First-principles data

When CuAl2-type AgIn2 (1 GPa) is calculated with HSE, the V/N is 22.3 Å^3/atom. In the lab, AgIn2 (I4/mcm) at ambient pressure shows a volume of 22.17 Å³/atom (diffraction).